Computed values

Q: What does DFT-PBEsol give for lead zirconium titanium oxide (Pb2ZrTiO6) (P4mm, no. 99)?
A: The V/N is 13.4 Å³ per atom.

Task: estimate the DFT-PBEsol result for indium gallium aluminum nitride (In4Ga3AlN8) (P-4, no. 81) (biaxially strained by +3% in the (001) plane).
Answer: lattice parameter along the a axis 4.871 Å, c-axis lattice parameter 9.044 Å, theoretical density 6.249 g cm⁻³, mean nearest-neighbor separation 2.008 Å, shortest bond length from In to its first coordination sphere 2.150 Å and longest center-to-vertex distance in the In coordination polyhedron 2.169 Å

Q: What does PET-OMAD-S (machine-learned potential) give for Ta2Nb2CN3 (P-6m2, no. 187)?
A: The V/N is 10.8 Å³ per atom.

Task: estimate the DFT (r2SCAN) result for tantalum molybdenum selenide (TaMoSe4) (P-6m2, no. 187) (biaxially strained by -2.25% in the (0001) plane).
Answer: calculated band-gap energy 0.00 eV

Experimentally, unstrained InN (P63mc) has a band gap of 0.69 eV.
Q: What does MS2 give for rock-salt InN (Fm-3m, no. 225) (biaxially strained by -0.75% in the (001) plane) (remark: doubtful: the gap is so narrow that the bands may be crossed or inverted)?
A: The calculated band-gap energy is 0.08 eV.

In experiments on HgS (F-43m), the volume is 25.05 Å³/atom (diffraction).
Task: estimate the Stillinger-Weber (force field) result for mercury sulfide (HgS) (P6_3mc, no. 186) (starting from P63mc structure 1).
Answer: V/N 25.1 Å³ per atom

Q: What does DFT-PBEsol give for Mo3Ru3Co intermetallic (R3m, no. 160) (under biaxial strain of +3% in the (0001) plane, other dimensions fixed)?
A: The mean nearest-neighbor separation is 2.683 Å, the shortest bond length from Mo to its first coordination sphere is 2.662 Å and the longest center-to-vertex distance in the Mo coordination polyhedron is 2.802 Å.

As measured, MgSnO3 (phase not stated) has an optical gap of 3.38 eV (film, direct allowed, spray-deposited from 1:1 Mg:Sn solution, annealed at 500 C, Tauc plot).
Task: estimate the PBE0@PBE result for ilmenite-type MgSnO3 (R-3).
Answer: calculated band-gap energy 5.14 eV

Q: What does DFT-PBE give for Hf3Si3N8 (P-6, no. 174)?
A: The average electronic part of the relative permittivity is 5.479, the orientationally averaged refractive index in the long-wavelength limit is 2.341 and the optical birefringence (extraordinary minus ordinary) is 0.068.

Q: What does MACE-MPA-0 (machine-learned potential) give for CoAsO3 (R3c, no. 161) (remark: doubtful: it relaxed to a cell whose proportions differ from the given one's by over 8%)?
A: The lowest q = 0 optical phonon frequency ν_opt (minus sign if imaginary) is -77.96 cm-1.

Q: What does DFT-PBE give for MnFe intermetallic (P4/mmm, no. 123) (remark: doubtful)?
A: The formation enthalpy is 0.09 eV/atom.

Q: What does DFT-PBE give for niobium tungsten selenide (NbWSe4) (P-6m2, no. 187) ([1-100] axis strained uniaxially by -3%)?
A: The D(E) averaged from about 0.2 eV below to about 0.2 eV above EF is 0.451 states/eV per atom.

Task: estimate the DFT-PBEsol result for NbMn2Al intermetallic (Fm-3m, no. 225) (remark: without LO-TO splitting).
Answer: ω_max(Γ) 348 cm-1

Task: estimate the DFT (LDA) result for SrZrFe4 intermetallic (F-43m, no. 216) (in the ferromagnetic phase).
Answer: D(E) averaged from about 0.2 eV below to about 0.2 eV above EF 1.203 states/eV per atom, electron spin polarization in an energy window around EF -24.38 % and highest spin magnetic moment among all atomic sites 1.976 Bohr magnetons

Task: estimate the DFT-PBEsol result for WMo (Cmmm) (+1.5% uniaxial strain along [001]).
Answer: lattice parameter along the a axis 3.133 Å, b-axis lattice constant 4.415 Å, c-axis lattice parameter 4.521 Å, theoretical density 14.86 g cm⁻³, mean nearest-neighbor separation 2.707 Å and shortest bond length from W to its first coordination sphere 2.707 Å

Task: estimate the revPBE result for Tl9Sb2AsS9 (P3m1, no. 156) (biaxially strained by +1% in the (11-20) plane).
Answer: me* 0.61 mₑ

Experimentally, unstrained Ni3Sn4 (C2/m) has a volume of 17.86 Å³/atom (diffraction).
Task: estimate the DFT-PBE result for Ni3Sn4 intermetallic (C2/m, no. 12) ([010] axis strained uniaxially by +1%).
Answer: V/N 18.4 Å³ per atom

Q: What does DFT-PBEsol give for LuGaO3 (P3m1) (-3.6% biaxial strain in the (0001) plane, other dimensions held) (remark: doubtful)?
A: The mean nearest-neighbor separation is 1.941 Å.

Task: estimate the PBE+D3 result for monoclinic InSe (under biaxial strain of +2.25% in the (010) plane, other dimensions fixed) (remark: doubtful: it relaxed to a cell whose proportions differ from the given one's by over 8%).
Answer: lowest q = 0 optical phonon frequency ν_opt (minus sign if imaginary) 59.10 cm-1

Task: estimate the GW (G0W0@PBEsol) result for monoclinic ZnWO4.
Answer: calculated min. direct gap 4.346 eV

Task: estimate the DFT-PBEsol result for HfTiO4 (I-4m2) (-2.4% biaxial strain in the (001) plane).
Answer: direction-averaged hole mass mh (harmonic mean) 3.323 mₑ, E_strained − E_unstrained 13.08 meV/atom and mean biaxial stress (tension positive) -6.693 GPa

Task: estimate the DFT-PBE result for a sheet of FeI2 (+0.5% biaxial strain in its plane) (remark: not the ground state).
Answer: work function φ 4.92 eV

Q: What does DFT-PBE give for B2Al2P3As (Amm2, no. 38)?
A: The direction-averaged hole mass mh (harmonic mean) is 0.300 mₑ.

Task: estimate the DFT-PBE result for In2GaAlO6 (R3) (+2.4% uniaxial strain along [1-100]).
Answer: V/N 11.1 Å³ per atom

Task: estimate the DFT (r2SCAN) result for barium strontium titanium oxide (Ba2SrTi3O9) (Cmmm, no. 65) ([100] axis strained uniaxially by +0.8%).
Answer: lattice parameter along the a axis 5.663 Å, b-axis lattice constant 16.81 Å, c-axis lattice parameter 3.960 Å, theoretical density 5.724 g cm⁻³, mean nearest-neighbor separation 2.144 Å and shortest bond length from O to its first coordination sphere 1.976 Å

Q: What does DFT-PBEsol give for antifluorite Li2S (Fm-3m) (+2% biaxial strain in the (001) plane)?
A: The lowest q = 0 optical phonon frequency ν_opt (minus sign if imaginary) is 314.6 cm-1, the average electronic part of the relative permittivity is 3.943, the orientationally averaged refractive index in the long-wavelength limit is 1.986 and the optical birefringence (extraordinary minus ordinary) is -0.006.

Q: What does DFT-PBEsol give for titanium hafnium niobium oxide (TiHf2NbO8) (P2, no. 3) ([010] axis strained uniaxially by -1.5%)?
A: The longest center-to-vertex distance in the O coordination polyhedron is 2.101 Å and the average strain perpendicular to the loading direction is 0.674 %.

Task: estimate the DFT-PBEsol result for HfTi intermetallic (Cm, no. 8).
Answer: formation enthalpy 0.04 eV/atom

Q: What does DFT-PBE give for gamma-Ag5Zn8 (remark: doubtful)?
A: The D(E) averaged from about 0.4 eV below to about 0.4 eV above EF is 0.191 states/eV per atom.

Task: estimate the MACE-MPA-0 (machine-learned potential) result for In4P2AsSb (P-4m2, no. 115) (biaxially strained by +1.5% in the (001) plane).
Answer: lowest q = 0 optical phonon frequency ν_opt (minus sign if imaginary) 47.98 cm-1

Q: What does DFT (LDA) give for a sheet of MoReS4 (+1.5% biaxial strain in its plane)?
A: The mean nearest-neighbor separation is 2.368 Å, the thickness excluding van der Waals radii is 3.231 Å, the shortest bond length from Re to its first coordination sphere is 2.352 Å and the longest center-to-vertex distance in the Re coordination polyhedron is 2.386 Å.

Q: What does revPBE give for Pb3Zr2O7 (I4/mmm)?
A: The V/N is 15.8 Å³ per atom.